Calculated properties

Compound	Symmetry	Case	Theory	Remark	Result	expt.
Sr2NF	Fd-3m	Li on Sr's site, in the growth that favours it most	r2SCAN with HSE06 band edges	further charges may be stable	formation energy with Fermi level at valence band top (charge 0) 1.57 eV; formation energy with Fermi level at valence band top (charge -1) 2.33 eV	-
MgP₂Si(010) surface	No. 33	P termination above MgSi, from the bulk band edges	r2SCAN	-	electron affinity 3.55 eV	-
Nb₄O₁₂Sr₃(110) surface	No. 204	2 O termination above Sr₂Nb₂O₂ and, on the other side, 2 O termination above O	r2SCAN	-	mean surface energy 1.43 J/m²; mean tensile surface stress averaged over directions 0.6 N/m	-
CuNi2(PO4)2	P21/c	-	r2SCAN+U	-	volume 10.9 Å³ per atom	-
PdAg2S	Cmcm	-	r2SCAN	-	formation energy -0.20 eV per atom	-
SrHf₀.₃₇₅Sn₀.₆₂₅O₃	No. 140	disordered solid solution	HSE06	The cell didn't keep the structure that is given, since the atoms of one kind of site moved 0.32 Å together, so its values are those of a distorted form	theoretical band gap 4.60 eV	-
BaAl2Si2	I4/mmm	(101) surface, ending in half a plane of Ba over Al	r2SCAN	-	outer atoms move out from slab middle (Ba) -0.34 Å	-
Ca₂O₁₀Si₂TiZr	No. 2	F(O) defect, 2i position, fractional coordinates 0.39, 0.24, 0.57	r2SCAN with HSE06 band edges	further charges may be stable	unpaired electrons (charge +1) 0.00; unpaired electrons (charge 0) 1	-
MnHCl4	C2/c	-	r2SCAN+U+rVV10	-	exfoliation energy 5.6 meV/Å²; exfoliation energy 16 meV/atom; exfoliation energy from a better stacking 13.8 meV/Å²; layer ionisation energy 7.83 eV; layer electron affinity 7.03 eV	-
Cu₂ZnSn₀.₈₇₅Ge₀.₁₂₅S₄	No. 82	disordered solid solution	HSE06	-	theoretical band gap with spin-orbit coupling 1.36 eV; theoretical gap bowing 0.19 eV	-
CaO₂₁P₆Ta₂	No. 12	N(O) defect, 8j site at (0.09, 0.38, 0.97), most favorable growth conditions for the defect	r2SCAN with HSE06 band edges	-	formation energy with Fermi level at valence band top (charge +1) 1.84 eV; formation energy with Fermi level at valence band top (charge 0) 2.79 eV; formation energy with Fermi level at valence band top (charge -1) 4.61 eV	-
N₂OSi₂	No. 36	B(Si)–B(Si)	PBE0	the host may rearrange around B_Si–B_Si(0)	transition level above valence band (0/-1) 2.15 eV	-
Cd2SnSiAs4	I-4	(001) surface, ending in half a plane of As over CdSn, from the bulk band edges	HSE06	-	electron affinity 4.39 eV	-
As₆Ca₅Sn₂	No. 55	Sb(Sn) defect	DD-RSH-CAM	-	transition level above valence band (+1/0) 0.66 eV; transition level below conduction band (+1/0) 0.17 eV	-
P₂S₆Zr	No. 84	Cl(S) defect, Wyckoff position 8k (0.21, 0.31, 0.18)	DD-RSH-CAM	-	transition level above valence band (+1/-1) 1.97 eV; transition level below conduction band (+1/-1) 1.07 eV	-
AgZnVO4	I-4	V on Zn's site	r2SCAN with HSE06 band edges	further charges may be stable	emission width at 300 K (electron capture at charge +2) 0.55 eV	-
Pt₂SiSnTi₂	No. 6	In(Si) defect, 1b lattice site, (x, y, z) = (0.62, 0.5, 0.37), growth limit where this defect forms most easily	r2SCAN with HSE06 band edges	-	formation energy with Fermi level in mid gap -0.26 eV	-
Be₂CuGaSe₄(110) surface	No. 121	Be₂Se₂ termination above CuGaSe₂, from the bulk band edges	r2SCAN	-	ionization potential 5.52 eV	-
Br₃Li₆N	No. 73	C(N) defect, 8a (0, 0, 0)	DD-RSH-CAM	-	transition level above valence band (+1/0) 2.32 eV; transition level below conduction band (+1/0) 2.63 eV; transition level above valence band (0/-1) 3.67 eV; transition level below conduction band (0/-1) 1.28 eV	-
CaRhIn	Pnma	neutral Ca vacancy, Ca-rich	r2SCAN	-	unrelaxed formation energy 3.05 eV; change of net moment 0.0 μB	-
C₂₂H₂₄Eu₂O₁₆	No. 2	-	r2SCAN+rVV10	-	layer electron affinity 5.97 eV; layer net moment 6 μB per formula unit; layer thickness between outermost nuclei 12.63 Å; layer spacing in the crystal 9.27 Å; shortest contact between layers 1.65 Å	-
Li3AuS2	Ibam	(011) surface, ending in half a plane of Li over S, from the bulk band edges	HSE06	-	ionization potential 5.54 eV	-
zinc-blende BeS	-	Al(Be) defect, at the defect's most favorable μ limit	r2SCAN with HSE06 band edges	-	formation energy with Fermi level at valence band top (charge +1) -2.05 eV; formation energy with Fermi level at valence band top (charge 0) 1.94 eV; formation energy with Fermi level at valence band top (charge -1) 6.71 eV	-
As₂EuRh₂	No. 139	-	r2SCAN	-	volume 19.1 Å³ per atom	-
Al₂Ba₃F₁₂	No. 58	Ti(Al) defect	r2SCAN with HSE06 band edges	-	unpaired electrons (charge +1) 0.00; unpaired electrons (charge 0) 1; unpaired electrons (charge -1) 2; unpaired electrons (charge -3) 2	-
HfO2	Pca21	La on Hf's site next to Ta on Hf's site	PBE0	some electrons of La_Hf–Ta_Hf(-6) may be the host's own; La_Hf–Ta_Hf(-6) may not be converged; some electrons of Ta_Hf(-5) may be the host's own; Ta_Hf(-5) may not be converged	binding energy (positive if they attract) (La_Hf(-1) + Ta_Hf(-5) → La_Hf–Ta_Hf(-6)) -0.27 eV	-
Cu₂S₂SeSi	No. 44	Mg(Cu) defect	r2SCAN with HSE06 band edges	-	transition level above valence band (+1/0) 1.22 eV; transition level below conduction band (+1/0) 0.04 eV	-
AsIn₄P₃	No. 215	Ge(P) defect	HSE06	-	transition level above valence band (0/-1) 0.21 eV; transition level below conduction band (0/-1) 0.93 eV	-
Tb3Cu3Sb4	I-43d	(211) surface, ending in Sb over Tb	r2SCAN	-	work function 3.84 eV	-
Ga₂S₄Zn	No. 111	Va(Ga) defect, at the defect's most favorable μ limit	r2SCAN with HSE06 band edges	further charges may be stable	formation energy with Fermi level in mid gap 2.23 eV	-
ZrNi2Si2	I4/mmm	-	r2SCAN	-	volume 13.6 Å³ per atom	volume 13.61 Å³/atom (diffraction)
Al₂Fe₂IrRhTi₂(101) surface	No. 115	2 Ti termination above RhIr, from the bulk band edges	r2SCAN	-	ionization potential 3.21 eV	-